First-principles data

We ran r2SCAN+rVV10 on C15 TaV2 (space group Fd-3m) and found that its DOS within ~0.2 eV of E_F is 1.561 states/eV per atom.

We ran MS1 on Pt2Zn2Sn (space group P-3m1) and found that its DOS within ~0.2 eV of E_F is 0.371 states/eV per atom.

We ran DFT-r2SCAN on rhombohedral In2Al3N5 (space group R3m, No. 160) (at 15 GPa) and found that its lattice parameter a is 3.170 Å, its unit-cell parameter c is 39.69 Å, its theoretical density is 5.490 g cm⁻³, its average distance from each atom to its closest neighbor is 1.886 Å, its shortest Al–neighbor distance in the first coordination shell is 1.813 Å and its maximum first-shell bond length around aluminum is 1.919 Å.

When cubic DyCu4In (space group F-43m, No. 216) is calculated with DFT-PBEsol, the V/N is 15.1 Å³/atom.

We ran DFT-PBEsol on monoclinic La3YPd4O10 (space group Pm, No. 6) and found that its static k value is 18.9.

We ran DFT-r2SCAN on tetragonal NbCu3 (space group P4/mmm, No. 123) and found that its DOS within ~0.2 eV of E_F is 0.494 states/eV per atom, its ⟨v_F⟩ is 5.602 10⁵ m/s, its direction-averaged ω_p is 6.301 eV, its basal-plane Drude plasma energy ħω_p is 7.145 eV, its c-axis unscreened plasma energy is 4.123 eV and its orientationally averaged ρλ figure of merit is 8.644 10⁻¹⁶ Ω m².

We ran DFT-PBEsol on cubic LiAgS (space group F-43m, No. 216) and found that its V/N is 17.1 Å³/atom.

We ran r2SCAN+D3(BJ) on Sr2PbS3 (space group P-3m1) and found that its heat of formation is -1.94 eV atom⁻¹.

When tetragonal Ba5Mg (space group P4/mmm, No. 123) is calculated with DFT-PBEsol, the c33 is 10.65 GPa, the c44 is 10.21 GPa, the direction-averaged ω_p is 2.187 eV, the basal-plane Drude plasma energy ħω_p is 2.434 eV, the c-axis unscreened plasma energy is 1.579 eV and the orientationally averaged ρλ figure of merit is 24.63 10⁻¹⁶ Ω m².

We ran B3LYP+SOC on orthorhombic SrN6 (space group Fddd, No. 70) and found that its calculated E_g (direct) is 5.298 eV.

Experimentally, unstrained FeSi (cubic B20, P213) has a highest zone-centre phonon of 436 cm⁻¹ (Raman scattering). We ran DFT-PBEsol on epsilon-iron monosilicide (+3% biaxial strain in the (001) plane) (remark: without LO-TO splitting) and found that its highest-frequency Γ mode without LO–TO splitting is 462 1/cm.

We ran N12 on TaVSn (space group Imma) and found that its V/N is 17.1 Å³/atom.